DFT results

crystal, symmetry, case, method, remark, result, lab value
AuTaO₃, #167, -, HSE06 hybrid DFT, -, mean atomic volume 12.2 Å^3/atom, -
stannite-type Cu₂ZnGeS₄, -, uniaxial [001] strain of +0.8%, HISS, -, mean atomic volume 18.7 Å^3/atom, -
Ca₂CuO₃, #71, -, vdW-DF-cx, -, theoretical bandgap energy 0.00 eV, band gap = 1.7 eV (electron spectroscopy)
KSnFI₂, #11, under biaxial strain of -3% in the (001) plane, HSE06+D3(BJ), -, softest optical mode frequency at q = 0 (negative if unstable) 43.29 1/cm, -
Mg₆S₅, #12, -, HISS, -, theoretical bandgap energy 1.90 eV, -
ordered Mg₀.₂₅Cd₀.₇₅S₀.₅Se₀.₅, #160, -, PET-OMat-S (machine-learned potential), without LO-TO splitting, highest Γ-point phonon frequency 279 1/cm, -
ordered Hg₀.₂Zn₀.₈Se₀.₆Te₀.₄, #44, -, DFT (PBEsol), -, shear sound speed (polycrystalline) 1.926 km/s; θD^el 217.6 K, -
Ta₂Mo₃C₂N₃, #187, -, PBEsol+SOC, -, theoretical bandgap energy 0.00 eV, -
GaAsO₄, #141, -, MS0, doubtful, hole eff. mass (directional harmonic avg.) 2.196 m_e, -
Mo₆B₃C, #38, "under biaxial strain of -1.5% in the (001) plane, other dimensions fixed", r²SCAN+D3(BJ)-ATM+SOC, -, electronic DOS in a window of about ±0.2 eV centered on the Fermi energy 0.452 states/eV per atom; total energy per atom referenced to zero strain 12.03 meV/atom; mean biaxial stress (tension positive) -11.98 GPa, -
YLiO2, P63/mmc, -, MS-PBEl, -, electron band mass 0.52 m_e, -
K₂GeH₆, #164, -, DFT (PBEsol), -, θD^el 356.8 K, -
MoIr, #123, -, r²SCAN+SOC, -, electronic DOS in a window of about ±0.2 eV centered on the Fermi energy 0.476 states/eV per atom, -
Na₂HgSe₂, #139, -, r²SCAN+D3(BJ), -, εs 6.9, -
Na2CdSTe, P3m1, -, DFT-LDA, -, hole eff. mass (directional harmonic avg.) 0.291 m_e, -
Mg₂MnI₆, #12, -, r²SCAN+rVV10, -, softest optical mode frequency at q = 0 (negative if unstable) 45.43 1/cm, -